Within DFT-HSE06, Hf3TiP4 in P3m1 (at 7.5 GPa) is found to have an atomic volume of 16.5 A^3/atom.

NiAl2 in P-62m was studied in DFT-HSE06, where its atomic volume equals 13.2 A^3/atom.

Cd2SeTe in I-42d (at 0.5 GPa) was studied in RS-DDH, where its theoretical energy band gap equals 1.45 eV.

Within DFT-HSE06, Hf2Ru6C in Fm-3m is found to have an electronic density of states near the Fermi level (within about 0.2 eV) of 0.492 states/eV per atom.

Within SCAN0, Li2MgTiSe4 in P2/m (lattice parameters set to Li2MgZrSe4 values) is found to have a theoretical minimum direct band gap of 1.851 eV.

Au2Ag2Al in I4/mmm was studied in MS-PBEl, where its theoretical energy band gap equals 0.00 eV.

HfNbC in Pmn21 was studied in DFT-r2SCAN (remark: doubtful), where its dimensionless electron–phonon coupling λ_el-ph equals 0.390 and its electronic mean free path ℓ at 300 K equals 5.923 nm.

Ca2Cd3Se4Te in Cm was studied in B1WC, where its theoretical energy band gap equals 1.51 eV.

Within DFT-r2SCAN, Zr2AuCu in P4/mmm is found to have a ⟨v_F⟩ of 2.615 10⁵ m/s, a Drude plasma energy ħω_p averaged over directions of 4.035 eV, an ω_p (basal plane) of 3.866 eV, a ħω_p,c of 4.355 eV, an orientation-averaged ρλ product of 11.58 10⁻¹⁶ Ω m² and a resistivity–mean free path product in the basal plane of 13.50 10⁻¹⁶ Ω m².

ordered Ga0.6In0.4Bi in I-4m2 (+2.4% biaxial strain parallel to (100), zero out-of-plane strain) was studied in DFT (LDA), where its electronic density of states near the Fermi level (within about 0.2 eV) equals 0.121 states/eV per atom, its strain energy E_s equals 11.35 meV/atom and its average in-plane stress (tensile positive) equals 2.136 GPa.

Within HSE03, MgTaCu2 in P4/mmm is found to have an electronic density of states near the Fermi level (within about 0.2 eV) of 0.500 states/eV per atom and a ⟨v_F⟩ of 6.349 10⁵ m/s.

Within DFT-HSE06, LaCoIn5 in P4/mmm is found to have a theoretical energy band gap of 0.00 eV.

SrFe2PAs in I4mm was studied in DFT-HSE06, where its theoretical energy band gap equals 0.00 eV.

La2IrNi in R3m was studied in HSE06+D3(BJ) (remark: doubtful), where its ⟨v_F⟩ equals 3.130 10⁵ m/s.

WMo5C6 in P-6m2 was studied in SevenNet-l3i5 (machine-learned potential), where its frequency of the lowest Γ-point optical mode (negative values denote imaginary frequencies) equals 72.25 cm⁻¹.

Al2ZnGeO6 in R3 was studied in SevenNet-0 (machine-learned potential), where its atomic volume equals 9.4 A^3/atom.

Within DFT-PBEsol, CsMgAgTe2 in I-4m2 is found to have a zero-frequency electronic refractive index (directional average) of 2.521.

Ta2AlC MAX phase in P63/mmc (-2.4% biaxial strain in the (10-10) plane) was studied in DFT-HSE06, where its theoretical energy band gap equals 0.00 eV. When unstrained Ta2AlC (211 MAX phase, P63/mmc) is measured, the band gap is 0 eV (a metal, no gap).

NbNi in P4/nmm was studied in WC, where its electronic density of states near the Fermi level (within about 0.4 eV) equals 0.728 states/eV per atom.

BaSrCdF6 in Imm2 was studied in DFT-r2SCAN, where its frequency of the lowest Γ-point optical mode (negative values denote imaginary frequencies) equals 76.06 cm⁻¹, its relative permittivity ε_r (electronic contribution, averaged over directions) equals 2.361 and its zero-frequency electronic refractive index (directional average) equals 1.537.

Ba2N2H in C2/c was studied in DFT-PBEsol, where its atomic volume equals 19.8 A^3/atom.

BAl5N4P2 in P3m1 was studied in PET-MAD-S 1.6 (machine-learned potential), where its bulk modulus B_0 equals 156 GPa.

Within r2SCAN+D3(BJ)-ATM, Cd2HgO3 in R-3m is found to have a theoretical energy band gap of 0.44 eV.

rock salt BaTe in Fm-3m was studied in DFT-PBEsol, where its atomic volume equals 41.9 A^3/atom. Measurements on BaTe (Fm-3m) find a volume of 42.62 Å³/atom (diffraction).